Calculations on Al3PAsSb in P3m1 with PET-OMAD-S (machine-learned potential) (remark: without LO-TO splitting) yield a top zone-centre optical mode of 413 cm⁻¹. Calculations on ScAlN2 in R-3m with PET-OMAD-S (machine-learned potential) (remark: without LO-TO splitting) yield a top zone-centre optical mode of 675 cm⁻¹. Calculations on sulvanite copper niobium sulfide (uniaxial [001] strain of +2%) with r2SCAN (remark: without LO-TO splitting) yield a top zone-centre optical mode of 432 cm⁻¹. In the lab, unstrained Cu3NbS4 (P-43m) shows a highest zone-centre phonon of 440 cm⁻¹ (infrared reflectivity). Calculations on Li3Zn in Fm-3m (on the lattice of Li3Au) with vdW-DF2 (remark: without LO-TO splitting) yield a top zone-centre optical mode of 378 cm⁻¹. With MACE-MPA-0 (machine-learned potential), we obtain for Li3V2SbO6 in C2/m (remark: without LO-TO splitting) a top zone-centre optical mode of 483 cm⁻¹. With r2SCAN, we obtain for PbSi7C8 in P3m1 (at 5 GPa) (remark: without LO-TO splitting) a top zone-centre optical mode of 980 cm⁻¹. With PBE, we obtain for TiSe2O6 in P21/c (+1.5% isotropic strain within the (100) plane) (remark: without LO-TO splitting) a top zone-centre optical mode of 863 cm⁻¹. With MACE-MPA-0 (machine-learned potential), we obtain for LiPtAgGa in F-43m (remark: without LO-TO splitting) a top zone-centre optical mode of 317 cm⁻¹. With PBE, we obtain for hexagonal diamond elemental silicon in P63/mmc (+0.5% isotropic strain within the (10-10) plane) (remark: without LO-TO splitting) a top zone-centre optical mode of 495 cm⁻¹. As measured, unstrained Si (4-layer polytype, P63/mmc) has a highest zone-centre phonon of 516 cm⁻¹ (powder, Raman at room temperature). Calculations on akimotoite (MgSiO3) in R-3 (+3% biaxial strain in the (0001) plane) with BLYP (remark: without LO-TO splitting) yield a top zone-centre optical mode of 715 cm⁻¹. As measured, unstrained MgSiO3 (R-3) has a highest zone-centre phonon of 802 cm⁻¹ (powder, 293 K, Raman spectroscopy). With PBE, we obtain for zinc germanium dinitride (ZnGeN2) in R3m (+1.6% isotropic strain within the (0001) plane) (remark: without LO-TO splitting) a top zone-centre optical mode of 711 cm⁻¹. When unstrained ZnGeN2 (Pna21) is measured, the highest zone-centre phonon is 785.9 cm⁻¹ (single crystal, polarized micro-Raman). Calculations on Cd4SSeTe2 in C2/m with MACE-MPA-0 (machine-learned potential) (remark: without LO-TO splitting) yield a top zone-centre optical mode of 160 cm⁻¹.